Simulation summary

GGA-PBEsol run on B3 AlP, +2.4% uniaxial strain along [001] finished: VRH Poisson's ratio = 0.269, polycrystalline longitudinal elastic wave velocity v_l = 7.877 km/s, aggregate shear-wave velocity V_S = 4.426 km/s, Debye temperature Θ_D from the average sound velocity = 534.9 K; vs expt.: unstrained AlP (F-43m): Debye temperature 687 K (300 K)
WC run on ScInN2 (space group P-4m2) finished: electron band mass = 0.27 m0
r²SCAN run on AlB2-type ZrB2 (space group P6/mmm), at 5 GPa finished: average DOS within approximately ±0.2 eV of the Fermi level = 0.093 states/eV per atom, Drude plasma energy ħω_p averaged over directions = 4.621 eV, ab-plane unscreened plasma frequency = 4.688 eV, c-axis unscreened plasma energy = 4.482 eV, directionally averaged resistivity–mean free path product = 22.41 10⁻¹⁶ Ω m², ρ_0λ within the basal plane = 21.78 10⁻¹⁶ Ω m²
GGA-PBEsol run on MoP (space group P-6m2, No. 187), +0.75% uniaxial strain along [1-100] finished: cell length a = 3.223 Å, cell length c = 3.167 Å, D_calc = 7.431 g/cm3, mean NN distance = 2.439 Å, shortest bond length from P to its first coordination sphere = 2.439 Å, maximum distance from P to its first-shell neighbors = 2.443 Å; vs expt.: unstrained MoP (P-6m2): density 7.34 g/cm³; unstrained MoP (WC type, hexagonal, P-6m2): a = 3.23, c = 3.207 Å
GGA-PBE run on ordered K0.75Li0.25I (space group Pm-3m, No. 221) finished: compression modulus = 12 GPa
PET-MAD-S 1.6 (machine-learned potential) run on rock-salt MgSe, +1.5% uniaxial strain along [110] finished: strain energy E_s = 1.525 meV per atom, uniaxial normal stress (compression negative) = 1.611 GPa
GGA-PBEsol run on Al2GaP3 (space group I-4m2, No. 119), +0.8% uniaxial strain along [001] finished: calculated band-gap energy = 1.42 eV
PET-OMAD-S (machine-learned potential) run on Lu (space group P63/mmc), -1% uniaxial strain along [0001] finished: min. optical phonon freq. at Γ (imag. as negative) = 66.68 cm⁻¹
optB86b-vdW run on Ti (space group Fm-3m, No. 225), +1.6% biaxial strain in the (111) plane, other dimensions held finished: calculated band-gap energy = 0.00 eV; vs expt.: unstrained Ti (P63/mmc): band gap 0 eV (a metal, no gap)
PET-OMAD-S (machine-learned potential) run on 3C-SiC finished: estimated Vickers hardness (empirical correlation) = 26.20 GPa, polycrystalline longitudinal elastic wave velocity v_l = 11.75 km/s, aggregate shear-wave velocity V_S = 7.343 km/s, Debye temperature Θ_D from the average sound velocity = 1105 K; vs expt.: Vickers hardness 2550 kgf/mm², or 25.01 GPa (β, ceramic, 2 kgf load, hot pressed), longitudinal speed of sound 11.2 km/s (cubic), Debye temperature 1200 K (3C, quoted as acoustic-phonon Debye temperature, approximate); SiC (phase not stated): transverse speed of sound 7.43 km/s (ultrasonic)
PET-MAD-S 1.6 (machine-learned potential) run on calcite-type ScBO3, at 3 GPa finished: average volume per atom = 9.8 Å3/atom; vs expt.: ScBO3 (R-3c) at ambient pressure: volume 9.93 Å³/atom (diffraction)
r²SCAN run on epsilon-HfH2 finished: formation energy = -0.53 eV/atom; vs expt.: formation enthalpy -142 kJ/mol, or -0.4906 eV/atom (H2 reaction calorimetry at 334 K)
GGA-PBEsol run on Sr4SeS3 (space group Pm-3m) finished: electron band mass = 0.39 m0
GLLB-SC run on zinc-blende Si0.5Ge0.5 (space group F-43m, No. 216), -0.5% biaxial strain in the (001) plane finished: electron band mass = 0.27 m0
PET-OMat-S (machine-learned potential) run on Ta3TiC2 (space group P3m1) (remark: without LO-TO splitting) finished: top zone-centre optical mode = 629 cm⁻¹
GGA-PBEsol run on GaP, +2.4% biaxial strain in the (001) plane, other dimensions held finished: mean NN distance = 2.393 Å, shortest bond length from Ga to its first coordination sphere = 2.393 Å, maximum distance from Ga to its first-shell neighbors = 2.393 Å
LDA run on SnZnLu (space group F-43m, No. 216) finished: elastic stiffness constant C44 = 26.44 GPa, VRH Poisson's ratio = 0.317, polycrystalline longitudinal elastic wave velocity v_l = 3.575 km/s, aggregate shear-wave velocity V_S = 1.849 km/s, Debye temperature Θ_D from the average sound velocity = 222.8 K
GGA-PBEsol run on CaCl2 (space group Fm-3m, No. 225) finished: electron band mass = 0.77 m0
GGA-PBE run on PtMo (space group Pmma, No. 51), +2.25% biaxial strain in the (010) plane finished: calculated band-gap energy = 0.00 eV
PET-MAD-S 1.6+D3(BJ) (machine-learned potential) run on MgZnSSe (space group P3m1), at 3 GPa finished: average lattice thermal conductivity at 300 K = 13.28 W m⁻¹ K⁻¹, κ_lat ⊥ c at 300 K = 14.06 W m⁻¹ K⁻¹, c-axis lattice thermal conductivity at 300 K = 11.71 W m⁻¹ K⁻¹, mean phonon thermal conductivity κ_ph at 300 K, excluding phonon-isotope scattering = 14.28 W m⁻¹ K⁻¹
GGA-PBEsol run on ordered Zn0.75Cd0.25S (space group P-43m, No. 215) finished: compression modulus = 74 GPa
GGA-PBEsol run on TaSiC2 (space group P3m1) finished: D_calc = 7.935 g/cm3, mean NN distance = 1.955 Å, cell length a = 3.196 Å, cell length c = 5.515 Å, average distance from the Ta site to its 4 nearest neighbors = 2.075 Å
GGA-PBEsol run on cubic ReO3 (space group Pm-3m), -1% biaxial strain in the (111) plane finished: average volume per atom = 13.0 Å3/atom; vs expt.: unstrained ReO3 (Pm-3m): volume 13.02 Å³/atom (diffraction)
WC run on Cs4ClF3 (space group Pm-3m, No. 221) (remark: doubtful: it includes the strain energy of another functional's geometry) finished: ΔH_mix relative to CsF (Fm-3m) and CsCl (Fm-3m) = 83.83 meV per atom